Formula	Space group	Case	Method	Result	lab value
N5 Nb4	I4/m	-	DFT-r2SCAN	a-axis length 6.883 angstrom; c lattice constant 4.278 angstrom; volumetric mass density 7.238 g/cc; ⟨dNN⟩ 2.110 angstrom; minimum first-shell coordination distance d_min of Nb 2.080 angstrom; longest Nb–neighbour distance in the first coordination sphere 2.213 angstrom	a = 6.873, c = 4.298 Å (diffraction)
Ca2FeO3	P-3m1	-	DFT-HSE06	a-axis length 3.301 angstrom; c lattice constant 7.859 angstrom; volumetric mass density 4.121 g/cc; ⟨dNN⟩ 2.290 angstrom	-
N4 Ti4 Zr1	I4/m	-3% isotropic strain within the (001) plane	DFT-r2SCAN	a-axis length 6.668 angstrom; c lattice constant 4.316 angstrom; volumetric mass density 5.862 g/cc; ⟨dNN⟩ 2.040 angstrom; minimum first-shell coordination distance d_min of Ti 2.022 angstrom; longest Ti–neighbour distance in the first coordination sphere 2.158 angstrom	-
TaNiGa	P-6m2	-	DFT-r2SCAN	a-axis length 4.128 angstrom; c lattice constant 2.867 angstrom; volumetric mass density 12.14 g/cc; ⟨dNN⟩ 2.516 angstrom	-
Bi2 O6 Sn1 Sr1	R3	-	DFT-PBEsol	a-axis length 5.962 angstrom; c lattice constant 15.05 angstrom; volumetric mass density 7.741 g/cc; ⟨dNN⟩ 2.176 angstrom; mean interatomic distance between bismuth and its 6 nearest neighbouring atoms 2.396 angstrom	-
alpha-CdSO4	Pmn21	-	DFT-r2SCAN	a-axis length 6.595 angstrom; unit cell dimension b 4.705 angstrom; c lattice constant 4.734 angstrom; volumetric mass density 4.714 g/cc; ⟨dNN⟩ 1.604 angstrom; minimum first-shell coordination distance d_min of S 1.469 angstrom	a = 6.558, b = 4.698, c = 4.719 Å (diffraction, on the paper's own axes), density 4.691 g/cm³ (given as specific gravity)
Bi1 Rh1 Se1	P2_13	-	DFT-HSE06	a-axis length 6.295 angstrom; volumetric mass density 10.41 g/cc; ⟨dNN⟩ 2.589 angstrom; mean interatomic distance between selenium and its 4 nearest neighbouring atoms 2.591 angstrom	a = 6.283 Å, density 10.47 g/cm³ (pyrite type, 298 K, ordered, X-ray density)
Ni2 P2 Ta1	P-3m1	-	DFT-r2SCAN	a-axis length 3.668 angstrom; c lattice constant 5.749 angstrom; volumetric mass density 8.933 g/cc; ⟨dNN⟩ 2.256 angstrom	-
Al1 In3 N5 Sc1	R3m	+2% strain applied along the [1-100] axis	DFT-HSE06	a-axis length 3.466 angstrom; c lattice constant 41.95 angstrom; volumetric mass density 5.633 g/cc; ⟨dNN⟩ 2.062 angstrom; minimum first-shell coordination distance d_min of Al 1.875 angstrom; longest Al–neighbour distance in the first coordination sphere 2.089 angstrom	-
Ni6 Ta1 V1	Cmmm	-	DFT-r2SCAN	a-axis length 5.020 angstrom; unit cell dimension b 7.262 angstrom; c lattice constant 5.028 angstrom; volumetric mass density 10.58 g/cc; ⟨dNN⟩ 2.477 angstrom; minimum first-shell coordination distance d_min of V 2.510 angstrom	-
In6NP4As	R3	-2% biaxial strain in the (0001) plane	DFT-r2SCAN	a-axis length 6.925 angstrom; c lattice constant 20.27 angstrom; volumetric mass density 5.335 g/cc; ⟨dNN⟩ 2.381 angstrom; minimum first-shell coordination distance d_min of P 2.489 angstrom; longest P–neighbour distance in the first coordination sphere 2.566 angstrom	-
Cd1 Sb2 Sr2	Cmc2_1	-	DFT-HSE06	a-axis length 4.766 angstrom; unit cell dimension b 17.95 angstrom; c lattice constant 7.972 angstrom; volumetric mass density 5.174 g/cc; ⟨dNN⟩ 3.068 angstrom	-
As4 In2 Mg1 Sn1	I-42m	-	DFT-HSE06	a-axis length 6.101 angstrom; c lattice constant 12.07 angstrom; volumetric mass density 4.971 g/cc; ⟨dNN⟩ 2.625 angstrom; minimum first-shell coordination distance d_min of Mg 2.620 angstrom; longest Mg–neighbour distance in the first coordination sphere 2.620 angstrom	-
C3 Si2 W1	Imm2	+0.75% strain applied along the [001] axis	DFT-r2SCAN	a-axis length 3.029 angstrom; unit cell dimension b 9.579 angstrom; c lattice constant 4.647 angstrom; volumetric mass density 6.798 g/cc; ⟨dNN⟩ 1.905 angstrom; minimum first-shell coordination distance d_min of Si 1.877 angstrom	-
Cd4 S1 Se2 Te1	P-4m2	external pressure of 4 GPa	DFT-HSE06	a-axis length 4.295 angstrom; c lattice constant 11.95 angstrom; volumetric mass density 5.780 g/cc; ⟨dNN⟩ 2.590 angstrom; minimum first-shell coordination distance d_min of Se 2.604 angstrom; longest Se–neighbour distance in the first coordination sphere 2.607 angstrom	-
As3 Ge2 P1 Zn2	C2	-	DFT-HSE06	a-axis length 12.42 angstrom; unit cell dimension b 5.654 angstrom; c lattice constant 5.631 angstrom; volumetric mass density 5.000 g/cc; ⟨dNN⟩ 2.390 angstrom; β angle of the conventional unit cell 116.7 degrees	-